rhombohedral Y2AsTe (space group R-3m, No. 166) / PET-MAD-S 1.6 (machine-learned potential) / atomic volume 27 A^3/atom
tetragonal TaTlK2Se4 (space group I-42m, No. 121), -2.4% biaxial strain in the (001) plane / r²SCAN+D3(BJ)+SOC / atomic volume 30 A^3/atom
MgHg3S4 (space group P-43m) / DFT-PBEsol / atomic volume 25 A^3/atom
rhombohedral GaTi2O (space group R3m, No. 160) / DFT-HSE06 / DOS within ~0.2 eV of E_F 0.520 states/eV per atom / average Fermi velocity 2.788 10⁵ m/s
trigonal TiCdTeO6 (space group P312, No. 149) / DFT-r2SCAN / lowest ω_opt(Γ) (< 0 if imaginary) 89.70 cm^-1 / mean clamped-ion dielectric constant 4.444 / static refractive index n(0) averaged over directions 2.108 / birefringence (n_e − n_o) -0.295
MgCd5HfO8 (space group Immm) / MACE-MPA-0 (machine-learned potential) / formation enthalpy -1.8 eV/atom
Pb3CGe2 (space group I-4m2) / DFT-PBEsol / atomic volume 27 A^3/atom
monoclinic Ge6SeS5 (space group Cm, No. 8) / r²SCAN+rVV10 / density 4.310 g/cm3 / average nearest-neighbor distance 2.428 Å / a 6.290 Å / lattice constant b 10.90 Å / c-axis lattice parameter 7.874 Å / interaxial angle β in the conventional cell 105.5 degrees
orthorhombic AgTi (space group Pmma, No. 51) / DFT-r2SCAN / formation enthalpy 0.0 eV/atom [experimental value: AgTi (P4/nmm): formation enthalpy -3.199 kJ/mol (powder, direct synthesis calorimetry)]
cubic PtRhNb6 (space group Pm-3, No. 200) / SG4 / compression modulus 222 GPa
orthorhombic PbSnCaTe3 (space group Imm2, No. 44) / DFT-r2SCAN / lowest ω_opt(Γ) (< 0 if imaginary) -28.69 cm^-1 / mean clamped-ion dielectric constant 16.48 / static refractive index n(0) averaged over directions 4.060
cubic SnIrZrLi (space group F-43m, No. 216) / DFT-PBEsol / second-order elastic constant C44 105.1 GPa / Poisson's ratio (Voigt–Reuss–Hill average) 0.280 / longitudinal wave speed c_L in a polycrystal 4.998 km s⁻¹ / polycrystalline transverse sound velocity 2.764 km s⁻¹ / Debye characteristic temperature from elastic data 360.2 K
trigonal VMoCr2N4 (space group P3m1, No. 156) / MACE-MPA-0 (machine-learned potential) / formation enthalpy -0.6 eV/atom
orthorhombic Rh5Nb (space group Cmmm, No. 65), -1.2% biaxial strain in the (001) plane / DFT-PBEsol / atomic volume 14 A^3/atom
tetragonal FeO2 (space group P4_2nm, No. 102), -0.8% uniaxial strain along [100] / DFT-r2SCAN / highest Gamma-point phonon wavenumber of the calculated cell 784.1 cm^-1 / highest spin moment of any atom 1.708 μ_B / total energy per atom referenced to zero strain 0.275 meV per atom / uniaxial stress (+ tensile, − compressive) -1.260 GPa
trigonal Pt4S5Te3 (space group P3m1, No. 156) / DFT-HSE06 / theoretical VBM–CBM gap 0.0 eV